DFT results

SiGeO4 [Cmmm], (100) surface, 6.1 Å film by optB88-vdW -> CBM depth below vacuum 5.5 eV
CoNi2Si6 [P-3m1], neutral missing Si atom (next to 1 Co and 3 Ni), 36-atom simulation cell, with respect to the elemental phases by DFT (PBEsol) -> defect formation enthalpy ΔHf 1.9 eV
HInO2 [Pmn2_1] by MACE-MPA-0 (machine-learned potential) -> enthalpy of formation -1.6 eV per atom
Cd2SSe [R-3m] by DFT (PBE) -> cell volume per atom 23 Å³ per atom
Sn2Pt2S7Se [Cm], 2D form, layer count 1 by r²SCAN+D3(BJ) -> mh* (harmonic average over directions) 0.604 m₀
YNbO4 [P2_1], (100)-oriented surface, 5.2 Å thin film by DFT (PBE) -> computed lowest direct bandgap 2.897 eV; vs experimental value: bulk YNbO4 (C2/c): band gap = 4.1 eV (powder, absorption edge and luminescence excitation)
Pt [Fm-3m], (110) surface, 20.8 Å film by DFT (PBEsol) -> work function φ 5.4 eV; vs experimental value: work function = 5.5 eV (single crystal, (110) face)
PdAg2 [C2/m], (100)-oriented surface, 4.2 Å thin film by MACE-MPA-0 (machine-learned potential) -> surface energy γ 1.2 J m⁻²
rutile RhO2, Cl substitutional on O, substitution level 1/16 by DFT (PBE) -> lattice parameter a 4.602 Å, c-axis length 3.143 Å, doped-site bond distance d_avg, averaged over the 3 nearest neighbours 2.210 Å, volume change per atom 4.339 %
CdZnSeTe [R3m], (11-20)-oriented surface, 6.5 Å thin film by HSE06@PBE -> valence band maximum below the vacuum level 6.0 eV
In5GaAs2N4 [Cm] by DFT (PBE) -> mass per unit volume 6.208 g/cm³, mean nearest-neighbor separation 2.193 Å, lattice parameter a 6.576 Å, cell length b 11.19 Å, c-axis length 6.576 Å, angle between the a and c axes of the conventional cell 110.0 °
BN [P-6m2], 2D form, number of layers: 3 by r²SCAN+rVV10 -> valence band maximum below the vacuum level 6.0 eV
WMoS2Te2, 2D form by GLLB-SC -> computed VBM–CBM gap 1.5 eV
B4N3P [Cm], (010) surface, 4.1 Å film by HSE06@PBE -> computed VBM–CBM gap 2.8 eV
Sr2F3Cl [R3m] by PBE0@PBE -> computed lowest direct bandgap 7.975 eV
PtNiGe2 [P21/m], (010) surface, 5.4 Å film by MACE-MPA-0 (machine-learned potential) -> surface energy γ 1.1 J m⁻²